## Zr₂InN (space group R3m)
AM05 results
V/N: 17.1 Å^3/atom

## RbBiOTe (space group R3m)
r²SCAN results
remark: without LO-TO splitting
maximum zone-center phonon frequency (no LO-TO splitting): 262 cm-1

## LiTlGeF₆ (space group P312)
PET-OMat-S (machine-learned potential) results
single-crystal elastic constant C44: 10.13 GPa
ν (Hill average): 0.330
polycrystalline longitudinal elastic wave velocity v_l: 3.073 km s⁻¹
polycrystalline transverse sound velocity: 1.550 km s⁻¹
Debye temperature derived from elastic moduli: 204.1 K

## ordered Cs₀.₂₅Rb₀.₅Li₀.₂₅F (space group Imm2)
GGA-PBEsol results
compression modulus: 29 GPa

## ordered Mg₀.₂₅Cd₀.₅Zn₀.₂₅O (space group Pm)
DFT-LDA results
heat of formation: -1.78 eV/atom

## TaCrSiC3 (space group P3m1)
HSE results
net magnetization: 0.46 μB/atom

## PbCdS₂ (space group R3̄m)
r²SCAN results
lowest zone-centre optic mode frequency (negative when imaginary): 61.32 cm-1

## Sc₂GaP (space group Cmcm)
HSE results
near-Fermi-level density of states (DOS, window half-width ≈ 0.2 eV): 0.365 states/eV per atom

## Ca₂ScWS₃O₃ (space group P1)
GGA-PBEsol results
compression modulus: 73 GPa

## Cu2HgSiSe4 (space group I-42m), -1.5% biaxial strain in the (001) plane
r²SCAN results
remark: without LO-TO splitting
maximum zone-center phonon frequency (no LO-TO splitting): 412 cm-1

## 3R beta-CuCNS (space group R3m)
HSEsol results
calculated lowest direct band-gap energy E_dir: 3.664 eV
experiment: CuCNS (rhombohedral beta-CuCNS, R3m): smallest direct gap 3.84 eV (film, UV-vis absorption)

## In3BP4 (space group P-4m2)
GGA-PBEsol results
heat of formation: 0.02 eV/atom

## Ba₂TiPtO₆ (space group Fm3̄m)
r²SCAN results
remark: doubtful
directionally averaged hole effective mass (harmonic mean): 2.033 mₑ

## ZrSnO4 (space group I-4m2)
DFT-LDA results
remark: doubtful: it includes the strain energy of another functional's geometry
heat of formation: -2.80 eV/atom

## ordered Cd₀.₇₅Zn₀.₂₅Se₀.₂₅Te₀.₇₅ (space group R3m), -0.75% isotropic strain within the (101̄0) plane
r2SCAN+D3(BJ)-ATM results
V/N: 31.2 Å^3/atom

## ordered In₀.₂₅Ga₀.₅Al₀.₂₅Sb₀.₅As₀.₅ (space group Cm), [001] axis strained uniaxially by -3%
HSE results
remark: without LO-TO splitting
maximum zone-center phonon frequency (no LO-TO splitting): 353 cm-1

## Nb₂Pd (space group Fmmm), +1% isotropic strain within the (100) plane
r²SCAN results
remark: without LO-TO splitting
maximum zone-center phonon frequency (no LO-TO splitting): 220 cm-1

## Rb₂Pt₃Se₄ (space group Fmmm)
vdW-DF3-opt2 results
V/N: 26.7 Å^3/atom

## MnP-type platinum monogermanide (space group Pnma)
r2SCAN+SOC results
calculated bandgap: 0.00 eV
experiment: band gap 0 eV (a metal, no gap)

## strontium titanium trioxide (space group R3̄c)
HSE results
V/N: 11.8 Å^3/atom
experiment: SrTiO3 (Pm-3m): volume 11.85 Å³/atom (diffraction)

## Ta₄Ti₂C₃ (space group P31m)
r2SCAN+SOC results
heat of formation: -0.74 eV/atom

## B₂PSb (space group R3m)
BEEF-vdW results
lowest zone-centre optic mode frequency (negative when imaginary): 82.99 cm-1

## cubic indium mononitride
HISS results
calculated bandgap: 1.17 eV
experiment: band gap 0.61 eV (zincblende, direct)

## Ti₂TaVC₂ (space group Cm)
GGA-PBEsol results
heat of formation: -0.60 eV/atom

## dilanthanum trisulfide (space group R3̄)
r²SCAN results
calculated bandgap: 3.01 eV
experiment: La2S3 (phase not stated): band gap 2.77 eV

## Sr₂Y (space group R3̄m), fixed Sr₂Ca cell
AM05 results
near-Fermi-level density of states (DOS, window half-width ≈ 0.2 eV): 2.378 states/eV per atom
mean Fermi speed: 1.441 10⁵ m/s

## SiPtO₄ (space group I4₁md)
GGA-PBEsol results
remark: doubtful
mean electronic dielectric constant ε_∞: 6.546
long-wavelength index of refraction (isotropic average): 2.558

## CdSbSe₃ (space group R3̄)
HSE06+D3(BJ) results
calculated lowest direct band-gap energy E_dir: 1.536 eV
directionally averaged hole effective mass (harmonic mean): 0.556 mₑ

## AlAsS₄ (space group I4̄)
r²SCAN results
remark: without LO-TO splitting
maximum zone-center phonon frequency (no LO-TO splitting): 453 cm-1

## barium fluosilicate (space group R3̄m), [0001] axis strained uniaxially by +3%
HISS results
calculated bandgap: 11.24 eV

## LiHfPtIn (space group F-43m)
PET-OMAD-S (machine-learned potential) results
remark: without LO-TO splitting
maximum zone-center phonon frequency (no LO-TO splitting): 372 cm-1

## Nb₂MoAu (space group Fm3̄m)
GGA-PBEsol results
calculated bandgap: 0.00 eV